Simulation summary

Crystal & Space group & Theory & Bulk modulus B$_{0}$ [GPa] & experimental value \\
\hline
cubic LaV$_{2}$Al$_{20}$ & Fd$\bar{3}$m & DFT (r2SCAN) & 98 & - \\
Sr3MgSi2O8 & P-3m1 & DFT (r2SCAN) & 111 & - \\
tetragonal TiFe$_{6}$Ge & P4/mmm & DFT (r2SCAN) & 147 & - \\
tetragonal SrRhPdSb$_{2}$ & P4/nmm & DFT (r2SCAN) & 91 & - \\
Sc4PS4 & I4/m & DFT (r2SCAN) & 80 & - \\
Ba2InGa3 & Cm & DFT (r2SCAN) & 37 & - \\
cubic Ge$_{3}$N$_{4}$ & I$\bar{4}$3d & DFT (r2SCAN) & 206 & Ge3N4 (γ, Fd-3m): bulk modulus = 296 GPa \\
LaAlO3 & Cmcm & DFT (r2SCAN) & 120 & LaAlO3 (R-3c): bulk modulus = 190 GPa \\